When monoclinic Ca₂SbN₃ in C2/c is calculated with HSEsol, the theoretical minimum vertical band gap is 2.544 eV.
In experiments on In0.2Al0.8N (alloy, P63mc), the band gap is 4.24 eV (film, along c, 300 K, spectroscopic ellipsometry). When orthorhombic ordered In₀.₂Al₀.₈N in Imm2 is calculated with HSE06, the theoretical minimum vertical band gap is 3.450 eV.
When trigonal NaScS₂O₈ in P3̄m1 is calculated with PBEsol, the theoretical minimum vertical band gap is 4.097 eV.
We ran PBEsol on GeSiC2 in R3m (+1% uniaxial strain along [0001], other dimensions held) and found that its theoretical minimum vertical band gap is 1.903 eV.
When monoclinic BaSr₂Zn₃O₆ in C2 (under an applied pressure of 4.5 GPa) is calculated with DD-r²SCANH, the theoretical minimum vertical band gap is 5.235 eV.
We ran PBEsol on hexagonal AgAlO₂ in P6₃/mmc and found that its theoretical minimum vertical band gap is 2.597 eV.
We ran DSH on tetragonal Rb₂SeI₄ in I4/mmm (fixed K₂SeI₄ cell) and found that its theoretical minimum vertical band gap is 3.362 eV.
We ran HSE06 on Sn3P4 in P-43m and found that its theoretical minimum vertical band gap is 1.539 eV.